Computed values

| formula | symmetry | system | theory | remark | result | measured |
|---|---|---|---|---|---|---|
| Ag2 K1 P1 S4 | I$\bar{4}$2m, no. 121 | (100) plane strained biaxially by +3%, remaining dimensions unchanged | PBEsol | - | theoretical E$_g$^dir 1.854 eV | - |
| CdSb-type ZnSb | - | - | PBEsol | - | cell volume per atom 23.8 A^3/atom | volume 24.41 Å³/atom (diffraction) |
| C2 Si1 Ti1 | P3m1, no. 156 | - | LDA | - | formation enthalpy -0.09 eV atom⁻¹ | - |
| Ag2 Al1 Mg1 | Fm$\bar{3}$m, no. 225 | - | r2SCAN+rVV10 | - | density of states within about 0.2 eV of the Fermi energy 0.196 states/eV per atom; mean magnitude of the group velocity on the Fermi surface 13.75 10⁵ m/s | - |
| Ba1 O6 Pb1 Zr2 | P4/mmm, no. 123 | under uniaxial strain of +3% in the [110] direction, other dimensions fixed | PBE | - | theoretical E$_g$^dir 3.455 eV | - |
| Ga2 Se1 Te1 | R3m, no. 160 | - | PBE+D3(BJ) | - | average nearest-neighbor distance 2.513 Å; a 3.937 Å; lattice parameter c 24.28 Å; average distance from the Ga site to its 4 nearest neighbors 2.548 Å | - |
| Co2 Cu1 Ni2 | R3m, no. 160 | (0001) in-plane biaxial strain of +1.5% | PET-OMat-S (machine-learned potential) | - | E(ε) − E(0) 5.869 meV atom⁻¹; direction-averaged in-plane stress σ$_{ip}$ (positive for tension) 5.524 GPa | - |
| Al4 As1 P3 | Amm2, no. 38 | lattice fixed to that of Ga$_4$P$_3$As | HSE06@PBE | - | theoretical E$_g$^dir 2.105 eV | - |
| Al2 Mg3 N4 | C2/c, no. 15 | -1.5% [001] uniaxial strain | PBE | - | cell volume per atom 11.0 A^3/atom | - |
| C1 Hf2 N1 | P4/mmm, no. 123 | 8 GPa | PBEsol | - | density of states within about 0.2 eV of the Fermi energy 0.212 states/eV per atom; mean magnitude of the group velocity on the Fermi surface 9.206 10⁵ m/s | - |
| Sn4S7Se | Pm | - | SevenNet-l3i5+D3(BJ) (machine-learned potential) | - | formation enthalpy -0.51 eV atom⁻¹ | - |
| P3 Rb3 Y2 | R$\bar{3}$m, no. 166 | - | PBEsol | - | a 8.806 Å; lattice parameter c 14.87 Å; mass per unit volume 2.629 g/cc; average nearest-neighbor distance 2.970 Å | - |
| Bi1 Mg1 Mn1 | F$\bar{4}$3m, no. 216 | - | PET-OMat-S (machine-learned potential) | - | frequency of the lowest Γ-point optical mode (negative values denote imaginary frequencies) 139.8 cm⁻¹ | - |
| LuSi2TaO8 | I-4 | +1.2% biaxial strain in the (001) plane | PBEsol | - | theoretical E$_g$^dir 3.312 eV | - |
| Al1 Cu1 | P4/nmm, no. 129 | - | EAM (force field) | doubtful: it relaxed to a cell whose proportions differ from the given one's by over 8% | cell volume per atom 14.4 A^3/atom | Al1 Cu1 (C2/m): volume 14.03 Å³/atom (diffraction) |
| C4 Hf5 N1 | R$\bar{3}$m, no. 166 | - | revTPSS | doubtful: it includes the strain energy of another functional's geometry | formation enthalpy -1.32 eV atom⁻¹ | - |
| NaCl-type LaBi | - | - | PBE | - | density of states within about 0.2 eV of the Fermi energy 0.137 states/eV per atom; Hill shear modulus 26.03 GPa; isotropic Young's modulus in the Voigt–Reuss–Hill (VRH) scheme 65.99 GPa; elastic modulus C$_{11}$ 115.2 GPa; elastic modulus C$_{12}$ 13.41 GPa; elastic modulus C$_{44}$ 16.03 GPa | - |
| Hf1 N3 Ti1 Zr1 | C2/m, no. 12 | - | optB86b-vdW | doubtful: it includes the strain energy of another functional's geometry | configurational energy (Imm2 ordering taken as zero) 1.679 meV atom⁻¹ | - |
| TiGeO4 | Cmmm | +0.8% biaxial strain in the (001) plane | PBE | - | theoretical VBM–CBM gap 1.21 eV | - |
| Cd2 Ge1 O6 Ti1 | R3, no. 146 | - | PBE | - | theoretical VBM–CBM gap 2.21 eV | - |
| hexagonal La$_2$O$_2$S | - | shear strain of +2.25% between the [11$\bar{2}$0] and [1$\bar{1}$00] directions | LAK | - | theoretical E$_g$^dir 3.788 eV | - |
| CsTlBr3 | Fm-3m | - | LDA | - | formation enthalpy -1.36 eV atom⁻¹ | - |
| beta-WB | - | 5 GPa | PBE | - | density of states within about 0.2 eV of the Fermi energy 0.393 states/eV per atom; mean magnitude of the group velocity on the Fermi surface 6.773 10⁵ m/s | - |
| S1 Se1 Sn1 | P$\bar{6}$m2, no. 187 | - | rev-vdW-DF2 | - | theoretical VBM–CBM gap 0.00 eV | S1 Se1 Sn1 (alloy, P-3m1): band gap 1.59 eV (nanostructure, diffuse reflectance) |
| VOF | P21 | - | r²SCAN | - | maximum spin magnetic moment on a single atom 1.960 μ_B | - |
| O2 Ti1 | P3$_1$21, no. 152 | -0.75% [0001] uniaxial strain | GFN1-xTB (tight binding) | - | theoretical E$_g$^dir 3.208 eV | unstrained O2 Ti1 (anatase, I41/amd): smallest direct gap 3.98 eV (experiment quoted from earlier work) |
| B1 Ga1 N2 | P3m1, no. 156 | - | WC | - | theoretical VBM–CBM gap 2.99 eV | - |
| Ga5 Ti1 V1 | Pmc2$_1$, no. 26 | (010) plane strained biaxially by +2%, remaining dimensions unchanged | r²SCAN | - | density of states within about 0.4 eV of the Fermi energy 0.453 states/eV per atom; E(ε) − E(0) 11.09 meV atom⁻¹; direction-averaged in-plane stress σ$_{ip}$ (positive for tension) 5.355 GPa | - |
| Mo1 S6 Ta1 W1 | - | sheet, biaxial strain ε$_∥$ = -1.2% | PBEsol | - | work function Φ 5.75 eV | - |
| Mo1 S2 Se2 W1 | P$\bar{6}$m2, no. 187 | - | PET-OMAD-S+D3(BJ) (machine-learned potential) | - | formation enthalpy -0.85 eV atom⁻¹ | - |
| Te1 Zn1 | P6$_3$mc, no. 186 | +0.75% [11$\bar{2}$0] uniaxial strain | PBEsol | - | mean lateral strain ε$_{lat}$ -0.212 % | - |
| Ca1 O3 V1 | Cmcm, no. 63 | - | r²SCAN | - | formation enthalpy -3.01 eV atom⁻¹ | - |